DFT results

r²SCAN+rVV10 predicts that tetragonal AgO4I (I-42m, tetragonal) (under biaxial strain of +2% in the (001) plane) has an average volume per atom of 15.5 Å^3/atom. Experiment gives unstrained AgO4I (I41/a) a volume of 14.51 Å³/atom (diffraction). DFT-r2SCAN predicts that Laves phase Bi2K has a formation enthalpy of -0.33 eV atom⁻¹. DFT-PBE gives hexagonal SnWS4 (P-6m2, hexagonal) (remark: doubtful: it includes the strain energy of another functional's geometry) a formation enthalpy of -0.30 eV atom⁻¹. DFT-PBEsol gives orthorhombic Pt2GeSi (Pmma, orthorhombic) (under biaxial strain of -2% in the (001) plane) (remark: doubtful) a strain energy Es of 11.31 meV atom⁻¹. BLYP predicts that orthorhombic BiP3Se2Te4 (Imm2, orthorhombic) (remark: doubtful: it includes the strain energy of another functional's geometry) has a formation enthalpy of 0.37 eV atom⁻¹. DFT-PBE gives cubic titanium (Ti) (Im-3m, cubic) an average volume per atom of 17.2 Å^3/atom. In the lab, it shows a volume of 17.68 Å³/atom (298 K, diffraction). DFT-PBEsol predicts that tetragonal SnSi2 (I-4m2, tetragonal) has an average volume per atom of 24.4 Å^3/atom. DFT-PBEsol gives orthorhombic GaIn2P3 (Imm2, orthorhombic) a lattice parameter along the a axis of 4.043 Å, a cell length b of 12.15 Å, a c lattice constant of 5.744 Å, a density of 4.618 g/cm^3 and a mean NN distance of 2.420 Å. PBE+D3(BJ) gives monoclinic GeSi2N4 (Cc, monoclinic) (under uniaxial strain of -1% in the [001] direction) a me* of 0.50 m₀. DFT-PBE gives tetragonal SnZrBa2O6 (P4/mmm, tetragonal) a shear modulus (VRH average) of 89.80 GPa, a Young's modulus (Voigt–Reuss–Hill average) of 222.7 GPa, a Hill-averaged Poisson ratio of 0.240, a polycrystalline P-wave velocity of 6.355 km/s and a polycrystalline transverse sound velocity of 3.717 km/s. revPBE+D3(BJ) predicts that 1T-stannic selenide (under biaxial strain of +2.4% in the (0001) plane) has a lowest optical-branch frequency at the BZ center (negative for an imaginary mode) of 136.1 cm⁻¹. DFT-PBEsol predicts that hexagonal NbTaC2 (P-6m2, hexagonal) has an average volume per atom of 11.2 Å^3/atom.